Formula  Space group  System  Theory  Result  experiment
breithauptite (NiSb)  -  -  PET-OMat-S (machine-learned potential)  energy of formation -0.26 eV per atom  formation enthalpy = -66 kJ/mol, or -0.34 eV/atom (298 K, thermochemical tables)
BaZrO<sub>3</sub>  P4/mmm, tetragonal  v<sub>Ba</sub><sup>×</sup> center, 30-atom simulation cell, +1.5% equibiaxial strain parallel to (001)  HSE  computed widest gap near the Fermi level 3.929 eV; computed gap between filled and empty levels 0.000 eV; net spin moment of the cell 2 μB; largest spin moment on one atom 0.271 μB  undoped BaZrO3 (perovskite, Pm-3m): band gap = 5.0 eV (powder, optical spectroscopy)